formula & space group & system & experimental value & functional & result \\
\hline
Sb4Te3Se3 & Cm, No. 8 & - & - & rev-vdW-DF2 & computed least direct gap 0.13 eV \\
CrO3 & Ama2 & - & optical gap 2.0 eV & DFT-r2SCAN & computed band gap 2.4 eV \\
LiZrCuP2 & P3m1, No. 156 & - & - & DFT-PBE & energy of formation -0.8 eV per atom \\
CsAg3S2 & C2/m & - & volume 24.09 Å³/atom (diffraction) & DFT-r2SCAN & volume 24 Å³ per atom \\
Li2CuBeP2 & P-4m2, No. 115 & - & - & DFT-r2SCAN & volume 13 Å³ per atom \\
Rb3Sn2Br9 & P3m1, No. 156 & - & - & r2SCAN+rVV10 with independent particles and HSE06's gap, at long wavelengths & long-wave birefringence by independent particles 0.099; long-wave refractive index by independent particles 2.32 \\
Zr2COI2 & P2/c, No. 13 & - & - & r2SCAN+D4 & mean electron mass 0.68 electron masses \\
NaCu4As2 & R-3m, No. 166 & - & - & DFT-r2SCAN & net moment 0.0 μB per atom \\
BaPb3Ti4O12 & I4mm, No. 107 & temperature: 300, bands: hse06, carriers: holes, doping: 19 & - & r2SCAN's bands fitted to HSE06's (with spin-orbit coupling) & band gap of the bands used, in HSE06 with spin-orbit coupling 3.18 eV \\
zinc blende LiCl & - & - & - & DFT-r2SCAN & depth of absorption at 30.4 nm by TDDFT 480.3 nm; depth of absorption at 58.4 nm by TDDFT 16.4 nm; reflectance at 30.4 nm by TDDFT 0.18 %; reflectance at 58.4 nm by TDDFT 5.3 %; depth of absorption at 30.4 nm over that at 58.4 nm 29.2 \\
K2AgSb & R3m, No. 160 & - & - & r2SCAN with spin-orbit coupling & inversion energy by r2SCAN (negative if inverted) 0.22 eV \\
Sr2TaO4 & I4/mmm, No. 139 & - & - & r2SCAN+rVV10 & net moment 0.0 μB per atom \\
TlBiO2 & Pm, No. 6 & - & - & HSE06 with spin-orbit coupling & share of the conduction edge's spins on one axis in HSE06 82 %; spin splitting at the conduction edge in HSE06 61 meV; band gap with spin-orbit coupling in HSE06 2.36 eV; share of the valence edge's spins on one axis in HSE06 81 %; spin splitting at the valence edge in HSE06 3 meV; Rashba coefficient of the conduction edge in HSE06 0.91 eV Å \\
Ga2GeSe2 & P3m1 & - & - & DFT-r2SCAN & density-of-states mass of the electrons 0.11 mₑ; electron mass in the lightest direction 0.10 mₑ; electron mass in the heaviest direction 0.13 mₑ; electrons' distance to the next band at their edge 0.87 eV; density-of-states mass of the holes 1.19 mₑ; hole mass in the lightest direction 0.30 mₑ \\
VBr2 & P-3m1, No. 164 & - & - & r2SCAN+U+rVV10 & holes' least distance to the next band, among the states near their edge 0.01 eV; hole mass in the lightest direction 4.89 mₑ; hole mass in the heaviest direction 6.35 mₑ; holes' distance to the next band at their edge 0.12 eV \\
BaC2O2N2 & R-3, No. 148 & - & - & r2SCAN+rVV10 & change of the mean refractive index with pressure 13.33 10⁻³ per GPa; largest acousto-optic figure of merit for longitudinal sound 10.71 10⁻¹⁵ s³/kg; largest Brillouin figure n⁷p²/ρv 306.7 10⁻⁹ m² s/kg \\
MgGeAs & Cmcm & - & - & DFT-r2SCAN & volume 23 Å³ per atom \\
Cr2S2IBr & Pmm2, No. 25 & - & - & r2SCAN+rVV10, averaged at 300 K & mean hole mass 1.27 mₑ \\
CaBe2Si2 & I4/mmm, No. 139 & - & - & r2SCAN+rVV10 & volume 15 Å³ per atom \\
CoSb2O3Br2 & P-1, No. 2 & - & - & r2SCAN+rVV10 & volume 20 Å³ per atom \\
ThPaSbTe & F-43m, No. 216 & - & - & r2SCAN+rVV10 & volume 28 Å³ per atom \\
BaCa(CO3)2 & P2_1/m, No. 11 & - & density 3.7 g/cm³ (barytocalcite) & DFT-r2SCAN & density 3.70 g/cm³; energy above competing phases -3 meV/atom; cohesive energy 6.08 eV/atom \\
Th2PNF2 & P4/nmm, No. 129 & - & - & DFT-r2SCAN & volume 17 Å³ per atom \\
NaHCl2 & Pnnm & - & - & DFT-r2SCAN & volume 21 Å³ per atom \\